We ran DFT-r2SCAN on Cu2Sn (P4/nmm, #129) and found that its formation energy from the elements is 0.04 eV/atom.
When ScZnAlO4 (R3m, #160) is calculated with TASK, the electron band mass is 0.49 m_0.
When MoB2 (I41/amd, #141) is calculated with optB88-vdW, the near-Fermi-level density of states (DOS, window half-width ≈ 0.2 eV) is 0.435 states/eV per atom.
When TlAsF6 (R-3, #148) is calculated with BEEF-vdW, the cell volume per atom is 17.3 Å^3/atom.
We ran rev-vdW-DF2 on Ga3BP3Bi (Amm2, #38) and found that its cell volume per atom is 20.6 Å^3/atom.
When In3Au4Sn (Im-3m, #229) is calculated with PET-OMat-S (machine-learned potential), the elastic constant C11 is 53.24 GPa, the elastic constant C12 is 55.23 GPa and the elastic constant C44 is -4.81 GPa.
When Ca2Cu2AsSb (P-6m2) (+2.4% biaxial strain in the (10-10) plane, other dimensions held) is calculated with DFT-PBEsol, the near-Fermi-level density of states (DOS, window half-width ≈ 0.2 eV) is 0.177 states/eV per atom, the strain energy E_s is 10.28 meV per atom and the direction-averaged in-plane stress σ_ip (positive for tension) is 3.096 GPa.
We ran DFT-HSE06 on Au3Ag2 (C2/m, #12) (-2.4% biaxial strain in the (001) plane) (remark: doubtful) and found that its strain energy E_s is 9.010 meV per atom.
When CdAsP (I212121) is calculated with PET-OMAD-S (machine-learned potential), the cell volume per atom is 23.2 Å^3/atom.
When orthorhombic MgSiN2 (+2.4% uniaxial strain along [100]) is calculated with DFT-PBEsol, the cell volume per atom is 10.8 Å^3/atom.
When TaNiIr2 (I-4m2, #119) is calculated with DFT-PBEsol, the formation energy from the elements is -0.42 eV/atom.
When MgZnSn2As4 (I-4) is calculated with HISS, the electron band mass is 0.08 m_0.
We ran HSE06+D3(BJ) on BiSb3S4Br4 (P1, #1) and found that its G_Hill is 16.11 GPa, its Young's modulus (Voigt–Reuss–Hill average) is 40.06 GPa, its highest Γ-point phonon frequency of the simulation cell is 336.8 1/cm, its alloy formation enthalpy from the C2/m parent compounds SbSBr and BiSBr is -3.261 meV per atom and its Poisson's ratio (Voigt–Reuss–Hill average) is 0.243.
We ran DFT-HSE06 on CsRbH2I4 (I422, #97) (remark: doubtful) and found that its directionally averaged hole effective mass (harmonic mean) is 0.963 m_0.
We ran SevenNet-0 (machine-learned potential) on CdAlSiN3 (P21) (-1.5% biaxial strain in the (100) plane) (remark: without LO-TO splitting) and found that its top zone-centre optical mode is 872 1/cm.
When YAuAl2 (Cmcm, #63) is calculated with DFT-PBEsol, the bulk modulus B_0 is 105 GPa.
When Pb5ZnSe2Te4 (P3m1, #156) is calculated with r2SCAN+SOC, the electron band mass is 0.48 m_0.
When La3CuSnSe7 (P63, #173) (-1.2% biaxial strain in the (0001) plane) is calculated with HISS, the calculated energy band gap is 2.48 eV.
When C40 NbSi2 (P6422, #181) is calculated with DFT-PBEsol, the calculated energy band gap is 0.00 eV. Measurements on NbSi2 (P6422) find a band gap of 0 eV (a metal, no gap).
When K2LiSb (F-43m, #216) is calculated with DD-RSH-CAM, the calculated energy band gap is 1.89 eV.
We ran PET-MAD-S 1.6 (machine-learned potential) on Ti3O (R-3c) (on the lattice of Zr3O) and found that its min. optical phonon freq. at Γ (imag. as negative) is 81.53 1/cm.
We ran DFT-PBEsol on CoCr2SnO6 (R3) and found that its formation energy from the elements is -1.58 eV/atom.
When SrMg5P4 (P-3m1, #164) is calculated with DFT-r2SCAN, the directionally averaged hole effective mass (harmonic mean) is 0.364 m_0.
We ran MS-B86bl on SrFe2Sb2 (P-3m1, #164) and found that its magnetic moment is 1.10 μB per atom.
When Pd3AuSn2 (P-3m1) is calculated with MS0, the calculated energy band gap is 0.00 eV.
We ran CAM-B3LYP on CsSnGaF6 (P1, #1) (remark: doubtful: this method may have relaxed the cell to another structure than the given one) and found that its calculated energy band gap is 8.57 eV.
When ScInO3 (P63/mmc, #194) is calculated with DFT-HSE06 (remark: without LO-TO splitting), the top zone-centre optical mode is 651 1/cm.
We ran HSEsol on Ti4N3 (Cmmm) and found that its calculated energy band gap is 0.00 eV.
We ran HISS+SOC on ordered In0.5Al0.5 (C2/m, #12) (remark: doubtful: it relaxed to a cell whose proportions differ from the given one's by over 8%) and found that its near-Fermi-level density of states (DOS, window half-width ≈ 0.2 eV) is 0.329 states/eV per atom and its ⟨v_F⟩ is 16.25 10⁵ m/s.
When Ga3AlNSb3 (Pm, #6) is calculated with optB88-vdW, the near-Fermi-level density of states (DOS, window half-width ≈ 0.4 eV) is 0.165 states/eV per atom.
When ordered Cd0.75Zn0.25Se (Amm2, #38) is calculated with DFT-r2SCAN, the min. optical phonon freq. at Γ (imag. as negative) is 34.13 1/cm.
We ran HSE06+D3(BJ) on La3YO4Br2I2 (I4mm, #107) and found that its bulk modulus B_0 is 45 GPa.